Ag2 Nb1 P2 S8 (Pnma, no. 62), on the r2SCAN structure | r2SCANh | calculated smallest direct gap: 2.60 eV
Ba2 Hg1 S5 (Pnma, no. 62) | B3LYP | calculated smallest direct gap: 3.03 eV
Bi1 Te2 Tl1 (R-3m, no. 166) | DFT-PBE | calculated smallest direct gap: 0.46 eV
wolframite-type MgWO4 (P2/c, no. 13), on the r2SCAN structure | an optimally tuned hybrid with spin-orbit coupling | calculated smallest direct gap: 5.60 eV [measured: optical gap 4.17 eV (at an unstated temperature, by ultraviolet–visible spectroscopy, on a sample made by solid-state reaction)]
K2WO4 (C2/m) | PBE0 | calculated smallest direct gap: 7.07 eV
alpha-SrSiO3 (C2/c, no. 15) | vdW-DF2 | calculated smallest direct gap: 4.39 eV
orthorhombic GeS2 | DFT-PBE (remark: it relaxed far from the starting structure) | calculated smallest direct gap: 2.26 eV
B3 Cs1 O5 (P2_12_12_1, no. 19) | r2SCANh | calculated smallest direct gap: 7.03 eV [measured: optical gap 7.42 eV (absorption edge)]
Cl4 W1 (C2/m, no. 12) | optB88-vdW | calculated smallest direct gap: 0.23 eV
alpha-MgH2 (P4_2/mnm, no. 136) | r2SCAN+D3 | calculated smallest direct gap: 5.32 eV
Cl1 O8 Pb2 Se2 V1 (P2_1, no. 4) | PBE+D3 (remark: D3 may have made this false) | calculated smallest direct gap: 1.43 eV
Cs2In2(Te4O10)(TeO3)2 (P-1), on the r2SCAN structure | mBJ | calculated smallest direct gap: 4.07 eV
Ce1 P2 S7 Tl2 (P2_1/c, no. 14), on the r2SCAN+rVV10 structure | CAM-B3LYP | calculated smallest direct gap: 5.97 eV
Li2 Mo2 O11 Se2 (Pmn2_1, no. 31) | r2SCANh | calculated smallest direct gap: 3.54 eV
Cu2CoSnS4 (I-42m), on the r2SCAN structure | LC-ωPBE | calculated smallest direct gap: 6.33 eV
CsSnI3 (Pnma), on the r2SCAN+rVV10 structure | mBJ (remark: it relaxed far from the starting structure) | calculated smallest direct gap: 1.00 eV